formula & symmetry & system & experimental value & functional & remark & result \\
\hline
ScAl2GaO6 & R3 & - & - & PBEsol & doubtful & hole mass (harmonic mean over directions) 1.074 m_e \\
hexagonal TaNbW2S4Se4 & P-6m2 & - & - & LDA & - & volume 18.9 Å³ per atom \\
NbPSe & Immm & (001) surface, 6.2 Å film & - & PBE & - & work function 5.03 eV \\
B2 FeRh & Pm-3m & - & ordered moment 3 μB (CsCl structure, for Fe, neutron scattering) & PBE & - & density of states within about 0.2 eV of the Fermi level 0.943 states/eV per atom; mean Fermi velocity 3.166 10⁵ m/s; spin polarisation near the Fermi level -79.23 %; largest spin moment on one atom 3.380 μB \\
ScCu2AlO4 & C2/m & (010) surface, 4.5 Å film & - & LDA & - & electron affinity 2.93 eV \\
In & - & (0001) slab, approx. thickness 14 Å, Ge instead of the outermost In & - & PBE & - & work function 4.34 eV \\
trigonal Cu2InGaO4 & P-3m1 & - & - & HSE06 & - & theoretical widest gap near the Fermi level 1.786 eV; theoretical gap between filled and empty levels 1.786 eV \\
rhombohedral KYS2 (11-20) & R-3m & 6.1-Å-thick slab & - & PBE & - & electron affinity 2.46 eV \\
monoclinic InGa4P5 & Cm & - & - & PBEsol & - & longitudinal speed of sound in a polycrystal 5.771 km/s; transverse speed of sound in a polycrystal 3.320 km/s; elastic Debye temperature 397.6 K \\
Ge2Si & Pmn21 & - & - & PET-OMAD-S+D3(BJ) (machine-learned potential) & - & energy of formation 0.01 eV per atom \\
orthorhombic HfZrTi2O8 & C222 & - & - & PBE & - & density 5.238 g/cm³; mean distance to the nearest neighbour 1.998 Å; lattice constant a 5.537 Å; lattice constant b 10.20 Å; lattice constant c 5.537 Å; mean distance from Zr to its 6 nearest neighbours 2.089 Å \\
rhombohedral SrZrO2 (11-20) & R3m & 5.4-Å-thick slab & - & r²SCAN & - & ionization potential 2.70 eV \\